Formula; Symmetry; System; Method; Remark; Volume [A^3/atom]; experimental value
SnCsClI2; Pmmm; -0.5% strain applied along the [010] axis; revPBE; -; 46.8; -
w-BN; -; -; r2SCAN; -; 5.9; BN (F-43m): volume = 5.91 Å³/atom (diffraction)
Al3InN4; P-43m; P-42m order; PBE; -; 11.8; -
CsRbNaScF6; P4/nmm; -; PBEsol; -; 16.4; -
NiCo3Si4; R3; -; PBEsol; -; 10.7; -
BiReO4; Cmcm; -; PET-MAD-S 1.6 (machine-learned potential); -; 13.2; volume = 13.20 Å³/atom (diffraction)
SnTiBa2O6; Pmm2; -; MACE-MPA-0 (machine-learned potential); -; 14.0; -
MnFePt6; P4/mmm; -; PBEsol; -; 14.5; -
SnZnLi2Se4; I-4; biaxial ε∥ = +1%, (001) plane; PBE; -; 25.7; unstrained SnZnLi2Se4 (Pc): volume = 24.45 Å³/atom (296 K, diffraction)
SnGeSe2; R3m; -; PBE; -; 25.8; -
NiAl2; P-3m1; -; MEAM (force field); -; 14.1; -
NbTaO4; P21/c; +1.5% strain applied along the [100] axis; SevenNet-0 (machine-learned potential); -; 12.2; -
ZrHf; P-3m1; -; optB86b-vdW; -; 22.4; -
Ti2SiN4; Cc; -; PET-OMat-S (machine-learned potential); doubtful: it relaxed to a cell whose proportions differ from the given one's by over 8%; 11.8; -
Au2PCl; R3m; -; PBEsol; -; 21.8; -
2H-WSe2; P63/mmc; -; CHGNet 0.3.0+D3(BJ) (machine-learned potential); -; 20.0; volume = 20.26 Å³/atom (diffraction)
Sc2O3; R-3c; at a pressure of 15 GPa; rigid-ion Morse (force field); -; 11.1; Sc2O3 (Ia-3) at ambient pressure: volume = 11.80 Å³/atom (diffraction)
alpha-quartz SiO2; P3221; +3% strain applied along the [0001] axis; rigid-ion Morse (force field); -; 13.0; unstrained SiO2 (P3121): volume = 12.58 Å³/atom (diffraction)
In2PAs; Fdd2; -; PBEsol; -; 26.8; -
ScInSe3; P3m1; -; PBE+D3(BJ); -; 27.3; -
PtPdGeSi; Pm; -; SevenNet-0 (machine-learned potential); -; 16.0; -
10H-ZnS; -; biaxial ε∥ = -0.8%, (10-10) plane; PBEsol; -; 19.1; unstrained ZnS (10-layer polytype, P63mc): volume = 19.76 Å³/atom (diffraction)
MnS; Fm-3m; -; LDA; not the ground state; 14.6; volume = 17.82 Å³/atom (diffraction)
InSbSe2Te; R3m; -; PET-MAD-S 1.6+D3(BJ) (machine-learned potential); -; 27.6; -